Relaxed structures from a DFT study of interstitial C in GaP (F-43m)

They can include metastable forms, forms that only their symmetry keeps from distorting, and reference structures, such as a clean host or a free molecule. Many lattices were held, and may come from another functional.

A supercell with the defect (1 C, 32 Ga and 32 P atoms, charge +1, net moment 1 μB), relaxed in r2SCAN:
65
Lattice="0 10.9335 0 -10.9335 0 0 0 0 10.9335" pbc="T T T"
C -8.2 1.674 0
Ga -2.733 2.73 0
Ga -8.2 3.582 0
Ga -0.093 5.593 0.015
Ga -8.199 8.189 0
Ga -2.733 8.243 0
Ga -5.424 10.829 0.062
P -9.39 1.125 1.19
P -1.334 4.088 1.341
P -4.111 1.369 1.36
P -9.584 6.869 1.385
P -4.022 6.867 1.394
P -6.796 9.476 1.404
P -1.384 9.577 1.385
P -6.705 4.366 1.495
Ga -10.794 2.712 2.595
Ga -2.728 0.03 2.745
Ga -5.472 2.724 2.727
Ga -2.7 5.437 2.742
Ga -8.215 5.593 2.827
Ga -5.416 8.169 2.783
Ga -0.018 8.219 2.752
Ga -8.138 10.828 2.776
P -1.307 1.405 4.041
P -6.84 1.369 4.089
P -9.541 4.088 4.068
P -4.103 4.092 4.097
P -1.369 6.829 4.103
P -9.585 9.577 4.118
P -4.083 9.594 4.117
P -6.805 6.867 4.178
Ga -0.008 5.437 5.434
Ga -5.455 0.03 5.472
Ga -0.011 0.03 5.462
Ga -8.199 2.73 5.467
Ga -2.733 2.737 5.467
Ga -5.458 5.437 5.5
Ga -8.199 8.243 5.467
Ga -2.733 8.202 5.467
P -9.559 1.369 6.845
P -1.363 4.092 6.837
P -4.097 6.829 6.831
P -9.594 6.867 6.756
P -6.814 9.577 6.816
P -1.383 9.594 6.817
P -4.159 1.405 6.893
P -6.858 4.088 6.865
Ga -8.184 5.593 8.107
Ga -2.737 0.03 8.189
Ga -10.927 2.724 8.206
Ga -2.765 5.437 8.192
Ga -5.447 8.219 8.182
Ga -0.049 8.169 8.15
Ga -8.261 10.828 8.158
Ga -5.605 2.713 8.339
P -9.694 4.367 9.439
P -6.815 6.869 9.549
P -1.444 6.867 9.539
P -9.603 9.476 9.53
P -4.082 9.577 9.549
P -1.355 1.369 9.574
P -4.131 4.088 9.592
P -7.01 1.125 9.743
Ga -5.373 5.593 10.919
Ga -0.041 10.828 10.872

A supercell with the defect (1 C, 108 Ga and 108 P atoms, charge +1, net moment 1 μB), relaxed in r2SCAN:
217
Lattice="0 16.4002 0 -16.4002 0 0 0 0 16.4002" pbc="T T T"
Ga -5.467 0.003 0
Ga -8.209 2.729 0.007
Ga -13.668 3.568 0.001
Ga -5.467 5.457 0
Ga -0.09 5.611 0.011
Ga -13.667 8.239 0
Ga -2.778 8.234 0.003
Ga -10.916 10.926 0.001
Ga -5.467 10.946 -0.001
Ga -13.667 13.607 0
Ga -8.179 13.646 0.01
Ga -10.887 16.263 0.058
P -14.856 1.115 1.189
P -1.33 4.099 1.333
P -9.585 1.351 1.357
P -4.092 1.368 1.362
P -6.837 4.093 1.367
P -4.092 6.816 1.365
P -15.044 6.891 1.377
P -9.506 6.905 1.39
P -12.291 9.578 1.375
P -6.8 9.572 1.376
P -1.388 9.575 1.37
P -15.042 12.272 1.375
P -9.537 12.272 1.373
P -4.109 12.303 1.372
P -12.271 14.92 1.396
P -6.833 15.039 1.369
P -1.389 14.99 1.373
P -12.175 4.365 1.494
Ga -16.247 2.721 2.58
Ga -2.719 0.005 2.723
Ga -10.94 2.715 2.727
Ga -5.464 2.728 2.73
Ga -2.714 5.45 2.729
Ga -8.19 5.466 2.738
Ga -5.453 8.183 2.739
Ga -8.169 10.924 2.747
Ga -2.747 10.938 2.741
Ga -0.005 13.638 2.738
Ga -5.461 13.68 2.738
Ga -8.203 16.397 2.74
Ga -13.679 5.611 2.823
Ga -10.915 8.235 2.751
Ga -0.019 8.233 2.752
Ga -13.666 10.926 2.75
Ga -10.896 13.597 2.771
Ga -13.609 16.267 2.778
P -1.27 1.38 4.002
P -12.309 1.351 4.083
P -6.835 1.368 4.099
P -15 4.099 4.062
P -9.575 4.097 4.091
P -4.087 4.09 4.089
P -6.824 6.823 4.108
P -1.364 6.828 4.097
P -15.038 9.575 4.12
P -9.544 9.577 4.122
P -4.1 9.56 4.104
P -12.294 12.271 4.129
P -6.82 12.309 4.108
P -1.377 12.295 4.11
P -15.041 14.99 4.122
P -9.561 15.023 4.105
P -4.089 15.049 4.099
P -12.274 6.906 4.161
Ga -2.683 2.724 5.415
Ga -16.396 5.45 5.446
Ga -16.391 0.005 5.451
Ga -5.461 0.006 5.467
Ga -13.66 2.729 5.458
Ga -8.202 2.735 5.464
Ga -10.928 5.466 5.477
Ga -5.456 5.454 5.468
Ga -13.671 8.235 5.511
Ga -8.189 8.19 5.478
Ga -2.735 8.193 5.467
Ga -10.919 10.925 5.497
Ga -5.463 10.932 5.47
Ga -0.008 10.938 5.479
Ga -13.656 13.647 5.487
Ga -8.188 13.67 5.478
Ga -2.736 13.674 5.469
Ga -10.926 16.397 5.464
P -15.029 1.368 6.825
P -9.568 1.368 6.832
P -4.077 1.377 6.81
P -12.299 4.093 6.83
P -6.833 4.094 6.834
P -1.357 4.09 6.819
P -15.033 6.816 6.825
P -9.558 6.823 6.843
P -4.1 6.827 6.832
P -6.829 9.565 6.837
P -1.371 9.56 6.833
P -15.039 12.303 6.842
P -9.558 12.309 6.847
P -4.1 12.303 6.832
P -12.298 15.039 6.834
P -6.827 15.043 6.839
P -1.366 15.049 6.821
P -12.29 9.573 6.867
Ga -13.667 0.003 8.2
Ga -8.199 0.006 8.205
Ga -2.735 0.006 8.194
Ga -16.397 2.728 8.197
Ga -10.936 2.728 8.203
Ga -5.466 2.728 8.199
Ga -13.667 5.457 8.2
Ga -8.198 5.454 8.211
Ga -2.736 5.454 8.188
Ga -10.927 8.183 8.213
Ga -5.467 8.194 8.2
Ga -0.006 8.183 8.186
Ga -13.667 10.946 8.199
Ga -8.196 10.932 8.204
Ga -2.738 10.932 8.195
Ga -10.928 13.68 8.205
Ga -5.467 13.668 8.199
Ga -0.006 13.68 8.194
P -15.043 9.572 9.532
P -12.305 1.368 9.575
P -6.856 1.377 9.588
P -1.366 1.368 9.567
P -15.035 4.093 9.57
P -9.577 4.09 9.58
P -4.101 4.094 9.566
P -12.301 6.816 9.574
P -6.834 6.826 9.567
P -1.375 6.823 9.557
P -9.562 9.56 9.566
P -4.104 9.565 9.562
P -12.295 12.302 9.557
P -6.834 12.303 9.567
P -1.375 12.309 9.553
P -15.036 15.039 9.566
P -9.567 15.049 9.577
P -4.106 15.044 9.56
Ga -10.943 0.005 10.947
Ga -5.472 0.006 10.931
Ga -13.674 2.729 10.942
Ga -2.732 2.735 10.935
Ga -5.478 5.454 10.931
Ga -0.005 5.466 10.923
Ga -13.662 8.234 10.888
Ga -8.199 8.193 10.932
Ga -2.745 8.19 10.921
Ga -10.925 10.938 10.92
Ga -5.471 10.932 10.929
Ga -0.015 10.924 10.902
Ga -13.678 13.646 10.911
Ga -8.198 13.674 10.93
Ga -2.746 13.67 10.921
Ga -0.008 16.397 10.936
Ga -8.25 2.723 10.983
Ga -10.938 5.449 10.954
P -15.058 6.905 12.238
P -15.025 1.351 12.318
P -4.099 1.368 12.3
P -12.333 4.097 12.338
P -6.847 4.09 12.31
P -1.358 4.097 12.308
P -9.57 6.828 12.302
P -4.11 6.823 12.291
P -12.296 9.575 12.279
P -6.834 9.56 12.295
P -1.39 9.577 12.277
P -15.041 12.272 12.27
P -9.556 12.295 12.289
P -4.114 12.309 12.291
P -12.293 14.989 12.276
P -6.845 15.049 12.3
P -1.373 15.023 12.294
P -9.662 1.378 12.395
Ga -13.655 5.608 13.578
Ga -10.914 8.232 13.647
Ga -0.018 8.235 13.648
Ga -13.668 10.926 13.649
Ga -0.038 13.597 13.629
Ga -13.726 16.263 13.619
Ga -8.214 0.005 13.676
Ga -16.395 2.715 13.673
Ga -5.47 2.728 13.669
Ga -8.221 5.449 13.671
Ga -2.744 5.466 13.661
Ga -5.48 8.183 13.66
Ga -8.187 10.938 13.658
Ga -2.764 10.924 13.651
Ga -10.928 13.637 13.661
Ga -5.473 13.68 13.66
Ga -2.732 16.397 13.659
Ga -11.087 2.713 13.819
P -15.162 4.365 14.908
P -6.842 1.368 15.038
P -1.35 1.35 15.042
P -4.097 4.093 15.032
P -6.841 6.816 15.033
P -12.29 6.89 15.023
P -1.429 6.906 15.007
P -15.042 9.578 15.024
P -9.546 9.575 15.029
P -4.134 9.573 15.023
P -12.292 12.273 15.025
P -6.825 12.302 15.027
P -1.396 12.271 15.026
P -15.064 14.92 15.004
P -9.543 14.989 15.026
P -4.101 15.039 15.031
P -9.606 4.097 15.066
P -12.474 1.105 15.206
Ga -0.046 16.266 16.342
C -13.663 1.658 16.395
Ga -2.726 2.729 16.392
Ga -10.845 5.608 16.388
Ga -8.156 8.234 16.395
Ga -0.018 10.926 16.398
Ga -2.754 13.647 16.389

A supercell with the defect (1 C, 32 Ga and 32 P atoms, charge +1, net moment 1 μB), relaxed in HSE06 with r2SCAN's correction to the forces for the k-mesh:
65
Lattice="0 10.9251 0 -10.9251 0 0 0 0 10.9251" pbc="T T T"
Ga -0.095 5.576 0.014
Ga -2.732 8.225 -0.001
Ga -5.422 10.809 0.062
P -9.383 1.113 1.187
P -1.332 4.072 1.338
P -4.107 1.356 1.357
P -4.019 6.849 1.392
P -9.577 6.851 1.381
P -6.791 9.457 1.4
P -1.382 9.558 1.381
P -6.698 4.353 1.493
Ga -10.787 2.695 2.591
Ga -2.727 0.017 2.742
Ga -5.469 2.71 2.724
Ga -2.698 5.42 2.738
Ga -0.018 8.2 2.748
Ga -8.21 5.576 2.824
Ga -5.413 8.15 2.78
Ga -8.131 10.807 2.772
P -1.306 1.393 4.035
P -6.834 1.356 4.084
P -9.534 4.072 4.062
P -4.1 4.077 4.092
P -1.367 6.812 4.096
P -9.577 9.558 4.111
P -4.08 9.575 4.112
P -6.8 6.85 4.173
Ga -0.009 5.42 5.428
Ga -5.452 0.017 5.466
Ga -0.013 0.017 5.456
Ga -8.195 2.715 5.461
Ga -2.732 2.721 5.461
Ga -5.455 5.42 5.494
Ga -8.195 8.225 5.461
Ga -2.732 8.183 5.461
P -9.587 6.849 6.748
P -9.553 1.356 6.836
P -1.363 4.077 6.828
P -4.095 6.812 6.824
P -6.81 9.558 6.809
P -1.383 9.575 6.809
P -4.156 1.394 6.886
P -6.854 4.072 6.858
Ga -8.18 5.576 8.099
Ga -0.051 8.15 8.142
Ga -2.737 0.017 8.181
Ga -10.92 2.71 8.198
Ga -2.765 5.42 8.184
Ga -5.446 8.2 8.175
Ga -8.258 10.808 8.151
Ga -5.602 2.697 8.331
P -9.69 4.354 9.426
P -6.811 6.851 9.54
P -1.444 6.85 9.529
P -9.596 9.457 9.52
P -4.08 9.558 9.539
P -1.355 1.356 9.563
P -4.129 4.072 9.583
P -7.004 1.116 9.733
C -8.195 1.665 10.924
Ga -2.732 2.715 10.924
Ga -8.196 3.568 10.924
Ga -5.37 5.576 10.909
Ga -8.194 8.17 10.924
Ga -0.043 10.807 10.86

A supercell with the defect (1 C, 32 Ga and 32 P atoms, charge +1, net moment 1 μB), relaxed in PBEsol with r2SCAN's correction to the forces for the k-mesh:
65
Lattice="0 10.9486 0 -10.9486 0 0 0 0 10.9486" pbc="T T T"
Ga -8.214 3.584 0
Ga -0.1 5.592 0.018
Ga -8.212 8.186 -0.001
Ga -5.43 10.827 0.06
P -9.393 1.121 1.179
P -1.335 4.079 1.342
P -4.117 1.359 1.357
P -9.598 6.867 1.384
P -4.023 6.865 1.395
P -6.806 9.477 1.403
P -1.388 9.579 1.391
P -6.709 4.373 1.504
Ga -10.794 2.699 2.58
Ga -5.487 2.713 2.725
Ga -2.705 5.426 2.746
Ga -2.733 0.022 2.75
Ga -8.231 5.591 2.835
Ga -5.423 8.165 2.787
Ga -0.021 8.214 2.756
Ga -8.151 10.829 2.782
P -1.302 1.406 4.037
P -6.852 1.359 4.093
P -9.556 4.079 4.071
P -4.112 4.082 4.098
P -1.373 6.824 4.108
P -9.604 9.579 4.123
P -4.088 9.598 4.12
P -6.812 6.866 4.186
Ga -0.011 5.426 5.44
Ga -5.46 0.021 5.478
Ga -0.016 0.022 5.468
Ga -8.212 2.723 5.474
Ga -2.737 2.726 5.472
Ga -5.467 5.426 5.508
Ga -8.211 8.245 5.473
Ga -2.738 8.201 5.473
P -1.363 4.082 6.847
P -4.101 6.824 6.836
P -9.609 6.865 6.758
P -6.818 9.579 6.821
P -1.385 9.598 6.823
P -9.571 1.359 6.852
P -4.168 1.403 6.903
P -6.866 4.078 6.876
Ga -8.193 5.589 8.113
Ga -2.742 0.021 8.195
Ga -10.94 2.713 8.221
Ga -2.773 5.426 8.202
Ga -5.454 8.214 8.19
Ga -0.052 8.165 8.158
Ga -8.274 10.827 8.164
Ga -5.628 2.691 8.363
P -9.719 4.373 9.443
P -1.451 6.866 9.547
P -9.616 9.477 9.541
P -1.358 1.359 9.587
P -4.141 4.078 9.601
P -6.825 6.867 9.56
P -4.086 9.579 9.554
P -7.027 1.114 9.762
C -8.209 1.666 10.944
Ga -2.739 2.723 10.948
Ga -5.378 5.589 10.929
Ga -2.738 8.245 10.946
Ga -0.047 10.828 10.885
